## AlZn<sub>2</sub>AgTe<sub>4</sub> in I-42m
HSE results
V/N: 30 Å³/atom

## Ru<sub>2</sub>MoNb<sub>3</sub> in P4/mmm, +2% equibiaxial strain in (001)
r²SCAN results
V/N: 16 Å³/atom

## CSi4 in Imm2
GFN1-xTB (tight binding) results
V/N: 17 Å³/atom

## C<sub>4</sub>Cl<sub>4</sub>S<sub>3</sub> in P-1, +0.75% equibiaxial strain in (001)
r2SCAN+rVV10 results
V/N: 21 Å³/atom
measured: unstrained C4Cl4S3 (P-1): volume = 21.18 Å³/atom (180 K, diffraction)

## Kr in P6<sub>3</sub>/mmc
HSE06+D3 results
remark: doubtful: two programs disagree under rVV10
V/N: 58 Å³/atom

## Ni<sub>3</sub>Ti in P6<sub>3</sub>/mmc
GGA-PBEsol results
V/N: 11 Å³/atom

## Ir<sub>2</sub>RuSi<sub>2</sub> in P-3m1
TM results
V/N: 14 Å³/atom

## Ga<sub>2</sub>ZnS<sub>2</sub>TeSe in P1, +1.6% uniaxial strain parallel to [001]
GGA-PBEsol results
V/N: 24 Å³/atom

## Sn<sub>7</sub>Si<sub>2</sub>C<sub>3</sub> in P3m1, at a pressure of 2 GPa
r²SCAN results
V/N: 21 Å³/atom

## GaIn<sub>2</sub>PtZr<sub>4</sub> in I4/mmm
r²SCAN results
V/N: 20 Å³/atom

## Cu<sub>2</sub>LuO<sub>4</sub> in I4<sub>1</sub>/a, +1% uniaxial strain parallel to [001]
r²SCAN results
V/N: 11 Å³/atom

## AgAuNi<sub>2</sub>Sb<sub>4</sub> in P2/m
r2SCAN+rVV10 results
V/N: 20 Å³/atom